Calculated properties

SiO₂ [Ibam, orthorhombic], -3.6% uniaxial strain along [100], other dimensions held
functional: DD-RSH-CAM
computed direct band gap: 11.00 eV
experiment: unstrained SiO2 (P42/mnm): optical gap 8.75 eV (single crystal, 290 K, optical absorption threshold)

TiSi₃C₄ [P3m1, trigonal], at 7.5 GPa
functional: PBEsol
computed direct band gap: 1.340 eV

Tl₂ThSnS₄ [P2/m, monoclinic]
functional: HSE06
computed direct band gap: 1.800 eV

Rb₂SBr₆ [Fm3̄m, cubic]
functional: MS2
computed direct band gap: 2.106 eV

Ag₂ZnSiSTe₃ [Cm, monoclinic]
functional: HSE06
computed direct band gap: 1.093 eV
harmonic average of the effective mass of holes over crystal directions: 0.507 m0

GeC [P4₂/mnm, tetragonal], on the lattice of SiC
functional: DD-RSH-CAM
computed direct band gap: 3.733 eV

Li₂InAlSeS₃ [P1, triclinic]
functional: DD-PBE0
computed direct band gap: 4.239 eV

BaSiN₂ [I4̄2d, tetragonal], +1.6% biaxial strain in the (110) plane
functional: RS-DDH
computed direct band gap: 3.924 eV
experiment: unstrained BaSiN2 (Cmce): band gap 4.1 eV (powder, diffuse reflectance)

M'-type YTaO₄, -1% biaxial strain in the (100) plane
functional: optB88-vdW
computed direct band gap: 4.478 eV
experiment: unstrained YTaO4 (C2/c): optical gap 5.0 eV (single crystal, absorption edge from Tauc plots of polarized transmittance)

Mg₄SnGeO₈ [P3m1, trigonal]
functional: HSE06
computed direct band gap: 4.469 eV

InAl₅P₄As₂ [P3m1, trigonal], on the lattice of InAl5P4Sb2
functional: HSE06
computed direct band gap: 1.633 eV

KAuC₂ [P4₂/mmc, tetragonal], +2.4% biaxial strain in the (001) plane
functional: HISS
computed direct band gap: 3.435 eV

Au₃TaSe₄ [P4̄3m, cubic]
functional: TPSSh
computed direct band gap: 1.718 eV

ordered Mg₀.₅Zn₀.₅O [Cmmm, orthorhombic], +0.5% biaxial strain in the (001) plane
functional: HSE06
computed direct band gap: 3.790 eV
experiment: Mg0.5Zn0.5O (alloy, P63mc): band gap 4.5 eV (film)

cubic double perovskite Sr₂AlNbO₆, +3% biaxial strain in the (111) plane
functional: HLE16
computed direct band gap: 2.873 eV

YAg₂GaS₄ [I4̄, tetragonal]
functional: HSE12s
computed direct band gap: 3.025 eV
harmonic average of the effective mass of holes over crystal directions: 1.960 m0
G_H: 13.32 GPa
Young's modulus (Voigt–Reuss–Hill average): 37.00 GPa
single-crystal elastic constant C11: 64.50 GPa
single-crystal elastic constant C12: 47.66 GPa